AlVC2 (space group P3m1, no. 156), uniaxial strain ∥ [0001]: +1% / GGA-PBEsol / highest spin magnetic moment among all atomic sites 0.206 Bohr magnetons / strain energy E_s 0.765 meV per atom / uniaxial stress (+ tensile, − compressive) 2.404 GPa
CdCl2-type NiCl2 (space group R-3m) / LDA (VWN) / highest spin magnetic moment among all atomic sites 1.414 Bohr magnetons; vs experiment: ordered moment 2.11 μB (for Ni)
spinel ZnCr2S4 / GGA-PBEsol / highest spin magnetic moment among all atomic sites 2.719 Bohr magnetons
K2CdFeF6 (space group P4/mmm, no. 123) / r2SCAN meta-GGA / highest spin magnetic moment among all atomic sites 3.680 Bohr magnetons
La2TiBiO6 (space group R3, no. 146) / GGA-PBEsol / highest spin magnetic moment among all atomic sites 0.107 Bohr magnetons
Li2MnF6 (space group P-3m1, no. 164) / GGA-PBE / highest spin magnetic moment among all atomic sites 2.858 Bohr magnetons
Cu2V2O7 (space group C2/m, no. 12), +3.38% shear, axes [100] and [010] / GGA-PBE / highest spin magnetic moment among all atomic sites 0.494 Bohr magnetons / strain energy E_s 0.430 meV per atom / shear stress 0.265 GPa; vs experiment: unstrained Cu2V2O7 (Fdd2): ordered moment 0.84 μB (for Cu, 5 K, neutron powder diffraction)
VS2, sheet, -1.2% biaxial strain in its plane / HSE06 hybrid DFT (remark: doubtful) / highest spin magnetic moment among all atomic sites 0.935 Bohr magnetons
CsNi2F6 (space group Fd-3m) / PBE+U / highest spin magnetic moment among all atomic sites 1.620 Bohr magnetons
La2Mn2O3Se2 (space group I4/mmm, no. 139), uniaxially strained by -3% along [100], zero transverse strain / GGA-PBEsol / highest spin magnetic moment among all atomic sites 3.510 Bohr magnetons / strain energy E_s 8.815 meV per atom / uniaxial stress (+ tensile, − compressive) -5.507 GPa; vs experiment: unstrained La2Mn2O3Se2 (tetragonal layered, I4/mmm): ordered moment 4.5 μB (for Mn, neutron powder diffraction)
Li4CuCoO4 (space group P2/m), -1% biaxial strain in the (001) plane / RPBE / highest spin magnetic moment among all atomic sites 1.008 Bohr magnetons
Rb3VF7 (space group P4/mbm, no. 127) / PBE+U / highest spin magnetic moment among all atomic sites 0.980 Bohr magnetons